Simulation summary

r²SCAN gives the (10-10) facet of HfTi2N3 (No. 194) a work function of 3.39 eV.
r²SCAN predicts that Ti9O4N7 (P-3m1) has a shear modulus of 67 GPa and a Young's modulus of 165 GPa.
r²SCAN gives Sr2BiScO6 (No. 14) an electronic permittivity of 4.42, a lowest optical vibration at Γ of 87 cm⁻¹ and a highest vibration at Γ, with the longitudinal shift of 695 cm⁻¹.
r2SCANh gives MgAu2P2S6 (No. 12) a net magnetic moment of 0.00 μB per atom.
r²SCAN gives K4Mg2OSe3 (No. 8) a calculated band gap of 2.83 eV.
HSE06 predicts that K8HC13O(OH)7 (No. 2) has a calculated band gap of 0.21 eV.
r2SCAN+rVV10 predicts that Cs2Hf9N12 (No. 14) has a net magnetic moment of 0.00 μB per atom.
r²SCAN gives Sr4CrO6 (No. 167) (remark: the magnetic order is undecided) a net magnetic moment of 0.18 μB per atom.
r²SCAN predicts that BaSrZrNbO6 (No. 147) has a density of 5.70 g/cm³ and a cohesive energy of 6.53 eV/atom.
r²SCAN gives farringtonite Mg3(PO4)2 (No. 14) a calculated least direct gap of 5.97 eV.
HSE06 gives orthorhombic CuNb2O6 a calculated band gap of 3.18 eV. When CuNb2O6 (phase not stated) is measured, the band gap is 1.9 eV (powder, p-type, solution combustion synthesis, calcined at 600 C).
r²SCAN gives potassium beta-gallate (KGa11O17) a mean surface energy of the equilibrium shape of 1.22 J/m², a share of the equilibrium shape on its main form of face of 41 %, a flatness of the equilibrium shape of 1.04, an elongation of the equilibrium shape of 1, a sphericity of the equilibrium shape of 0.93 and a formation energy of a 5 nm particle of -1.971 eV per atom.
G₀W₀@r2SCAN (with r2SCAN's spin-orbit coupling added) predicts that Cd8Sb2Te5 (C2/c) has a calculated least direct gap by G0W0 with spin-orbit coupling of 0.79 eV and a calculated excess of the least direct gap over the band gap by G0W0 with spin-orbit coupling of 0.00 eV.
r2SCAN+rVV10 gives the (120) facet of NiIrSb2 (No. 58) (NSP calculation) a surface energy of 1.46 J/m².
r²SCAN gives CaSn(BO3)2 (R-3) a volume of 11.0 Å³ per atom. Measurements on it find a volume of 10.96 Å³/atom (diffraction).
r2SCAN+rVV10 predicts that HgBeO2 (I-4m2) has a volume of 11.9 Å³ per atom.
HSE06 gives Sr16Co7PdMo8O48 (P-1) (remark: the magnetic order is undecided) a net magnetic moment of 0.04 μB per atom.
r2SCAN+rVV10 predicts that the (11-20) surface of wurtzite MgSe (P63mc) has a surface energy of 0.60 J/m².
HSE06 predicts that KIn3CrMo11S12 (No. 1) has a calculated band gap of 0.42 eV.
r²SCAN gives Pa3Si (I4/mmm) a formation energy of -0.28 eV per atom.
r2SCAN+D4 gives GeSe2 (No. 164) a volume of 23.2 Å³ per atom.
r2SCAN with spin-orbit coupling gives Hg3Al6Ge2SiAs12 (No. 23) a band gap with spin-orbit coupling in r2SCAN of 1.04 eV.
r2SCAN+rVV10 gives interstitial H in chalcopyrite MgSnAs2 (I-42d) (remark: may include the filling of a band) a binding energy of one added H atom of -1.49 eV.
r²SCAN predicts that Y3Ga3Ir2O12 (Ia-3d) has a density of 7.32 g/cm³, an energy above competing phases of 74 meV/atom and a cohesive energy of 5.86 eV/atom.
r²SCAN gives IrSb (P63/mmc) a volume of 19.5 Å³ per atom.
PBEsol predicts that Hf4TaGe3 (No. 140) has a formation energy of -0.68 eV per atom.
r2SCAN+rVV10 gives Rb2Mg17Te18 (No. 115) a density of 3.81 g/cm³, an energy above competing phases of 47 meV/atom, a cohesive energy of 3.12 eV/atom and a states at Fermi level of 0.05 per eV per atom.
r²SCAN gives Cu11As (P-3m1) a formation energy of 0.03 eV per atom.
r²SCAN predicts that TlCu3Al4O12 (No. 204) has a density of 6.39 g/cm³, an energy above competing phases of 43 meV/atom and a cohesive energy of 5.06 eV/atom.
the study of doping limits (r2SCAN, against HSE06's band edges) predicts that MgBeC (No. 129) has a p-type doping limit above the valence-band top of -0.19 eV and a n-type doping limit below the conduction-band bottom of 1.40 eV.
r²SCAN predicts that LiSr2Zn2GaN4 (P21) has a density of 5.52 g/cm³, an energy above competing phases of 35 meV/atom and a cohesive energy of 3.58 eV/atom.
r²SCAN predicts that Sc6Ni16Si7 (Fm-3m) (remark: the magnetic order is undecided) has a net magnetic moment of 0.03 μB per atom.